Simulation summary

According to PET-OMAD-S (machine-learned potential), cubic perovskite LaAlO3 (+3% uniaxial strain along [111], other dimensions held) has a softest optical mode frequency at q = 0 (negative if unstable) of -45.34 cm^-1.

In experiments on MnPd (CuAuI type, P4/mmm), the ordered moment is 4.4 μB (for Mn, 298 K, neutron diffraction). At the WC level, L10 MnPd shows a D(E) averaged from about 0.4 eV below to about 0.4 eV above E_F of 0.481 states/eV per atom and a max. atomic spin moment m_s of 3.811 Bohr magnetons.

According to r2SCAN, Cd4S3Se (R-3m, #166) has a computed direct band gap of 0.504 eV.

According to PBE, Nb2CN (Pmm2, #25) has a D(E) averaged from about 0.2 eV below to about 0.2 eV above E_F of 0.551 states/eV per atom and an average Fermi velocity of 3.612 10⁵ m/s.

According to GW (G₀W₀@PBE), CdHgBr4 (P-4m2, #115) (-0.75% biaxial strain in the (001) plane) has a computed direct band gap of 3.180 eV.

Measurements on NbSi2 (P6222) find a band gap of 0 eV (a metal, no gap). According to PBE, C11b NbSi2 has a computed bandgap of 0.00 eV.

According to PBEsol, Ga6PAs5 (P3m1, #156) has a computed bandgap of 0.57 eV.

According to r2SCAN, HfSnO4 (R-3m, #166) has a V/N of 10.8 Å3/atom.

According to PBE+D3(BJ), HfVSe4 (P2/m) (-1.5% biaxial strain in the (100) plane) has a V/N of 21.0 Å3/atom.

According to LDA, C40 MoSi2 has a softest optical mode frequency at q = 0 (negative if unstable) of 199.7 cm^-1.

At the LAK level, PtNi3Ge4 (P4/mmm, #123) shows a V/N of 14.0 Å3/atom.

At the LDA level, PbSiAs2 (R3m, #160) (at 4.5 GPa) (remark: doubtful: the cell's symmetry or starting geometry may have kept it from a lower structure) shows a V/N of 24.1 Å3/atom.

According to PBE, RhCo (R-3m, #166) (+3.6% biaxial strain in the (11-20) plane, other dimensions held) has a mean NN distance of 2.648 Å, a min. Rh–1NN distance of 2.648 Å and a first-shell Rh bond distance (max.) of 2.720 Å.

At the LDA level, tetragonal PbTiO3 (P4mm) (+1% biaxial strain in the (001) plane) shows a strain energy per atom of 1.726 meV/atom and a half-trace of the in-plane stress tensor (compression negative) of 2.377 GPa.

At the r2SCAN level, 4H-SiC (P63mc) (started as P63mc) shows an E − E(P3m1) of -0.59 meV/atom.

According to LDA, W4MoC5 (Cm, #8) (-2% uniaxial strain along [010]) has a computed bandgap of 0.00 eV.

When NiS (R3m) is measured, the volume is 14.02 Å³/atom (diffraction). According to PBEsol, NiS (Fm-3m) has a V/N of 12.6 Å3/atom.

At the PBEsol level, KBiHf2O6 (P4/mmm, #123) shows an electron effective mass of 0.44 m_e.

According to SCAN, MgZnO2 (P-4m2) (+1% biaxial strain in the (001) plane) has a strain energy per atom of 0.752 meV/atom and a half-trace of the in-plane stress tensor (compression negative) of 0.959 GPa.

According to TPSS, NbMo (R-3m, #166) has a D(E) averaged from about 0.2 eV below to about 0.2 eV above E_F of 0.904 states/eV per atom and an average Fermi velocity of 5.759 10⁵ m/s.

At the PBE level, LiV3Se6 (P-3m1) shows a net magnetization of 0.08 μB per atom.

In the lab, HgTe (zincblende, F-43m) shows a Debye temperature of 143 K (T → 0 limit, from elastic constants, ultrasonic pulse superposition). According to LDA, HgTe (P3221, #154) has a θ_D from the mean sound velocity of 150.1 K.

At the PET-MAD-S 1.6 (machine-learned potential) level, GaAlAsSb (P3m1, #156) (remark: without LO-TO splitting) shows a highest Γ-point phonon frequency of 356 cm^-1.

According to PBEsol, VW2 (Fmmm) (+1.6% biaxial strain in the (001) plane) has a first-shell W bond distance (max.) of 3.155 Å and a perpendicular strain ε_⊥ along the (001) normal of -1.422 %.

According to PBEsol, a two-dimensional crystal of AsNbSe4 (on the lattice of AsNbS4) has a mean NN distance of 2.508 Å, a z_max − z_min of the atomic positions of 3.475 Å and an average first-shell bond length around the Se site of 2.562 Å.

According to SCAN, SrCaZrMnO6 (Pmmm, #47) has a max. atomic spin moment m_s of 2.659 Bohr magnetons.

At the PBE level, a two-dimensional crystal of LiBiCl4 shows an electron affinity χ of 4.66 eV.

According to SevenNet-l3i5 (machine-learned potential), Hf2N2S (P63/mmc, #194) has an elastic constant C44 of 62.06 GPa, a ν_VRH of 0.332, an aggregate compressional wave velocity V_P of 5.075 km/s, a transverse elastic wave velocity in the polycrystal of 2.543 km/s and a θ_D from the mean sound velocity of 349.7 K.

At the MACE-MPA-0 (machine-learned potential) level, In (Im-3m, #229) shows an elastic constant C11 of 32.28 GPa, an elastic constant C12 of 33.84 GPa and an elastic constant C44 of 6.01 GPa.

According to PBEsol+SOC, a two-dimensional crystal of SnSSe (-1.2% uniaxial strain along a shortest lattice vector) (remark: doubtful) has a VBM depth below vacuum of 6.20 eV.

At the MACE-MPA-0 (machine-learned potential) level, In2GaAlO6 (R3, #146) (-1.6% biaxial strain in the (0001) plane) shows a V/N of 11.0 Å3/atom.

At the SevenNet-l3i5 (machine-learned potential) level, LiAg2AsO4 (I-42m, #121) shows a bulk modulus of 64 GPa.